Task: estimate the PBEsol result for Ba2Sr2O3 (Cmm2).
Answer: volume 28.1 Å³/atom

Task: estimate the SG4 result for Mg4IrCuIn2 (P-6m2).
Answer: volume 19.1 Å³/atom

Task: estimate the r2SCAN result for VCu3 (Pm-3m).
Answer: volume 12.6 Å³/atom

Task: estimate the PET-OMat-S (machine-learned potential) result for Ruddlesden–Popper Sr3Ti2O7 (I4/mmm).
Answer: volume 13.3 Å³/atom
When it is measured, the volume is 12.92 Å³/atom (diffraction).

Q: What does PBEsol give for YFeSi (P4/nmm)?
A: The volume is 17.1 Å³/atom.

Q: What does HSE06 give for PbCdSn2Te4 (P2/m) (uniaxially strained by -1.6% along [001])?
A: The volume is 31.5 Å³/atom.

Q: What does MACE-MPA-0 (machine-learned potential) give for BaSrCa2I8 (Immm)?
A: The volume is 49.0 Å³/atom.

Q: What does PBEsol give for TiPd3 (I4/mmm) (remark: doubtful: it relaxed to a cell whose proportions differ from the given one's by over 8%)?
A: The volume is 14.5 Å³/atom.
Experiment gives TiPd3 (Pm-3m) a volume of 13.94 Å³/atom (diffraction).

Q: What does MS0 give for YAgSe2 (Pmm2)?
A: The volume is 23.9 Å³/atom.

Q: What does optPBE-vdW give for MgZnSe2 (R3m) ((0001) in-plane biaxial strain of +3%)?
A: The volume is 26.5 Å³/atom.

Task: estimate the HSE06 result for Na4CsI5 (Immm).
Answer: volume 39.9 Å³/atom

Task: estimate the LDA result for Pt2NiGe (Fmmm).
Answer: volume 13.4 Å³/atom